DFT results

Q: What does DFT-PBEsol give for ScAl$_{2}$N$_{3}$ (space group P6$_{3}$mc, hexagonal) (with the lattice vectors of GaAl$_{2}$N$_{3}$)?
A: The mean distance to the closest neighbouring atom is 1.878 Å and the average Sc-site bond length (4 nearest neighbors) is 1.991 Å.

Q: What does DFT (LDA) give for InTe (space group R3m, rhombohedral)?
A: The elastic modulus C$_{33}$ is 35.95 GPa, the elastic modulus C$_{44}$ is 12.14 GPa and the isotropic Poisson ratio (VRH) is 0.273.

Q: What does DFT (LDA) give for Mg$_{2}$HfSiO$_{6}$ (space group R3, rhombohedral)?
A: The average electron effective mass is 0.56 mₑ.

Task: estimate the PET-OMat-S (machine-learned potential) result for ordered Cd$_{0.5}$Zn$_{0.5}$S (space group P3m1, trigonal).
Answer: compression modulus 59 GPa

Task: estimate the DFT-PBEsol result for Tl$_{5}$GaBi$_{6}$ (space group I4/mmm, tetragonal).
Answer: mass density 11.19 g cm⁻³, mean distance to the closest neighbouring atom 3.312 Å, lattice constant a 5.855 Å, cell length c 20.31 Å and average Ga-site bond length (10 nearest neighbors) 3.339 Å

Task: estimate the DFT-PBE result for ErCrFe$_{11}$ (space group Imm2, orthorhombic).
Answer: lattice constant a 4.668 Å, cell parameter along the b axis 8.332 Å and cell length c 8.467 Å

Task: estimate the DFT-PBEsol result for Mo6PtAl (space group Pm-3).
Answer: compression modulus 268 GPa

Q: What does DFT-PBE give for ZnSiN$_{2}$ (space group P-6m2, hexagonal)?
A: The density of states within about 0.2 eV of the Fermi energy is 0.279 states/eV per atom and the average band velocity magnitude at E$_{F}$ is 5.109 10⁵ m/s.

Q: What does MACE-MPA-0 (machine-learned potential) give for ordered MgTi$_{0.5}$Zr$_{0.5}$O$_{3}$ (space group R3, rhombohedral)?
A: The compression modulus is 146 GPa.

Task: estimate the DFT (r2SCAN) result for Y$_{3}$Si$_{6}$N$_{11}$ (space group P4bm, tetragonal) (under an applied pressure of 3 GPa).
Answer: lattice constant a 9.837 Å, cell length c 4.816 Å, mass density 4.199 g cm⁻³, mean distance to the closest neighbouring atom 1.805 Å, shortest Y nearest-neighbour distance 2.336 Å and largest Y–ligand distance in the first coordination shell 2.519 Å

Task: estimate the DFT-PBEsol result for CoNi3Si2 (space group P21/m).
Answer: V/N 10.5 Å3/atom

Task: estimate the DFT (LDA) result for ZrGeTe (space group P4/nmm, tetragonal) (uniaxially strained by -2.4% along [001]).
Answer: V/N 20.4 Å3/atom
Measurements on unstrained ZrGeTe (P4/nmm) find a volume of 21.42 Å³/atom (diffraction).

Task: estimate the PBEsol+D3(BJ) result for rock-salt NaBr (space group Fm-3m) (+2% uniaxial strain along [001]).
Answer: V/N 24.9 Å3/atom
In the lab, unstrained NaBr (Fm-3m) shows a volume of 26.64 Å³/atom (diffraction).

Task: estimate the DFT (r2SCAN) result for Ge5STe4 (space group Cm) (-1.2% biaxial strain in the (001) plane).
Answer: lattice constant a 7.650 Å, cell parameter along the b axis 4.071 Å, cell length c 16.95 Å, mass density 5.725 g cm⁻³, mean distance to the closest neighbouring atom 2.705 Å and shortest Te nearest-neighbour distance 2.796 Å

Q: What does DFT-PBEsol give for a two-dimensional (2D) nanosheet of ordered PbS$_{0.5}$Se$_{0.5}$ (biaxial strain ε$_{∥}$ = +0.75%)?
A: The E(ε) − E(0) is 1.139 meV per atom and the mean in-plane stress (σ$_{xx}$ + σ$_{yy}$)/2 (negative in compression) is 0.536 N/m.

Task: estimate the DFT (r2SCAN) result for ordered Sn$_{0.5}$Ge$_{0.5}$ (space group Fmmm, orthorhombic) (+3.6% shear deformation between [100] and [010]).
Answer: mean distance to the closest neighbouring atom 2.697 Å, shortest Ge nearest-neighbour distance 2.575 Å and largest Ge–ligand distance in the first coordination shell 2.833 Å

Task: estimate the DFT (LDA) result for Fe$_{3}$NiB$_{2}$ (space group Fmm2, orthorhombic) (ε$_{biax}$ = +2% in the (001) plane).
Answer: net magnetic moment μ 0.77 μ_B/atom

Q: What does DFT-PBEsol give for ordered Ta$_{0.25}$Nb$_{0.75}$N (space group R-3m, rhombohedral) (under an applied pressure of 1.5 GPa)?
A: The V/N is 10.5 Å3/atom.

Task: estimate the WC result for Bi$_{3}$Sb (space group Cm, monoclinic) (uniaxially strained by +2.25% along [100]) (remark: doubtful).
Answer: density of states within about 0.2 eV of the Fermi energy 0.102 states/eV per atom

Task: estimate the MACE-MPA-0 (machine-learned potential) result for HfCrN$_{2}$ (space group P4/mmm, tetragonal).
Answer: elastic modulus C$_{44}$ 70.90 GPa, isotropic Poisson ratio (VRH) 0.310, polycrystalline P-wave velocity 5.840 km s⁻¹, isotropic aggregate V$_{S}$ 3.064 km s⁻¹ and Debye temperature Θ$_{D}$ from the average sound velocity 467.9 K

Task: estimate the DFT (LDA) result for ordered Ge$_{0.5}$Si$_{2.5}$N$_{4}$ (space group I-4, tetragonal) (ε$_{biax}$ = +2.25% in the (100) plane) (remark: doubtful: the k-points may have missed a band edge, or a crossing of bands).
Answer: calculated energy band gap 3.27 eV

Q: What does PBE+D3(BJ) give for As$_{2}$Te$_{2}$S (space group R3m, rhombohedral)?
A: The mass density is 6.031 g cm⁻³, the mean distance to the closest neighbouring atom is 2.729 Å, the lattice constant a is 3.917 Å and the cell length c is 27.18 Å.

Task: estimate the DFT-PBEsol result for Na$_{5}$LiSe$_{6}$ (space group P-62m, hexagonal) (under an applied pressure of 4.5 GPa).
Answer: V/N 21.4 Å3/atom

Q: What does MACE-MPA-0 (machine-learned potential) give for TiCoCuAl (space group Pmm2, orthorhombic)?
A: The ΔE$_{f}$ is -0.22 eV atom⁻¹.